DFT results

PW91 gives ZrMoCN in #164 (+3% biaxial strain in the (0001) plane) a density of electronic states g(E) within roughly 0.2 eV on either side of the Fermi level of 0.606 states/eV per atom.

PBEsol predicts that Ti2W3CN4 in #156 has a density of electronic states g(E) within roughly 0.2 eV on either side of the Fermi level of 0.393 states/eV per atom.

optB88-vdW predicts that L10 NiCu (-0.5% uniaxial strain along [110]) (remark: doubtful) has a density of electronic states g(E) within roughly 0.2 eV on either side of the Fermi level of 1.176 states/eV per atom.

PBEsol gives VNbO4 in #115 (on the lattice of LuNbO4) a density of electronic states g(E) within roughly 0.2 eV on either side of the Fermi level of 0.379 states/eV per atom and a spin polarization near EF of 87.98 %.

PBE gives SrMnSn2 in I4/mmm (remark: not the ground state) a density of electronic states g(E) within roughly 0.2 eV on either side of the Fermi level of 0.824 states/eV per atom, a spin polarization near EF of -16.06 % and a max. atomic spin moment ms of 3.452 μ_B.

r2SCAN predicts that Ti3Co3Ge2Si in #174 (+3.6% uniaxial strain along [1-100], other dimensions held) has a density of electronic states g(E) within roughly 0.2 eV on either side of the Fermi level of 0.759 states/eV per atom, an energy relative to the unstrained structure of 14.85 meV atom⁻¹ and a stress along the uniaxial loading direction (positive for tension) of 9.646 GPa.

Experimentally, Fe3Si (Fm-3m) has an ordered moment of 2.4 μB (for Fe). WC predicts that Fe3Si in #223 has a density of electronic states g(E) within roughly 0.2 eV on either side of the Fermi level of 0.746 states/eV per atom, a spin polarization near EF of -8.99 % and a max. atomic spin moment ms of 2.184 μ_B.

rev-vdW-DF2 gives NiCu2Al in #65 (+1.5% biaxial strain in the (010) plane) a density of electronic states g(E) within roughly 0.2 eV on either side of the Fermi level of 0.521 states/eV per atom and an average band velocity magnitude at EF of 4.716 10⁵ m/s.

LDA+SOC gives a sheet of HfSTe (+1.2% biaxial strain in its plane) a density of electronic states g(E) within roughly 0.2 eV on either side of the Fermi level of 0.206 states/eV per atom.

PW91 predicts that rock-salt SnSb in #225 has a density of electronic states g(E) within roughly 0.2 eV on either side of the Fermi level of 0.463 states/eV per atom and an average band velocity magnitude at EF of 13.15 10⁵ m/s.

optB86b-vdW gives NbReS2Se2 in #156 a density of electronic states g(E) within roughly 0.2 eV on either side of the Fermi level of 0.761 states/eV per atom, a spin polarization near EF of 5.59 % and a max. atomic spin moment ms of 0.154 μ_B.

LAK gives Ga2Al2N3Sb in #156 a density of electronic states g(E) within roughly 0.2 eV on either side of the Fermi level of 0.125 states/eV per atom.

PBEsol gives rock-salt LuBi in #225 (-0.8% uniaxial strain along [111]) a density of electronic states g(E) within roughly 0.2 eV on either side of the Fermi level of 0.152 states/eV per atom, an average band velocity magnitude at EF of 7.620 10⁵ m/s, an energy relative to the unstrained structure of 0.422 meV atom⁻¹ and a stress along the uniaxial loading direction (positive for tension) of -0.506 GPa.

r2SCAN predicts that Mn3Co3Pt2 in #99 (-2% biaxial strain in the (001) plane) (remark: not the ground state) has a density of electronic states g(E) within roughly 0.2 eV on either side of the Fermi level of 0.507 states/eV per atom, a spin polarization near EF of -33.21 %, a max. atomic spin moment ms of 3.864 μ_B and a mean in-plane normal stress in the tension-positive convention of -2.046 GPa.

WC predicts that KLaCr2O6 in #123 has a density of electronic states g(E) within roughly 0.2 eV on either side of the Fermi level of 0.478 states/eV per atom and a max. atomic spin moment ms of 1.901 μ_B.

RPBE predicts that Ca2LiGe in #216 has a density of electronic states g(E) within roughly 0.2 eV on either side of the Fermi level of 0.642 states/eV per atom.